DFT results

Task: estimate the r2SCAN result for LiLaSb₂ in #129.
Answer: volume 26.9 Å3/atom

Task: estimate the r2SCAN result for TiFeRh₂ in #225.
Answer: volume 13.9 Å3/atom

Task: estimate the r2SCAN result for TiVH₃ in #65.
Answer: volume 7.8 Å3/atom

Task: estimate the r2SCAN result for YMgSn in #139.
Answer: volume 25.6 Å3/atom

Task: estimate the r2SCAN+D4 result for Ag₂TeBr₆ in #148.
Answer: volume 29.6 Å3/atom

Task: estimate the r2SCAN result for D019 Fe3Sn in P63/mmc.
Answer: volume 14.2 Å3/atom
Measurements on it find a volume of 13.98 Å³/atom (diffraction).

Q: What does r2SCAN+rVV10 give for NaInI₄ in #82?
A: The volume is 45.0 Å3/atom.
As measured, NaInI4 (P21/c) has a volume of 42.34 Å³/atom (diffraction).

Task: estimate the r2SCAN result for BaAg₂ in #191.
Answer: volume 29.8 Å3/atom
Experimentally, BaAg2 (Imma) has a volume of 27.99 Å³/atom (293 K, diffraction).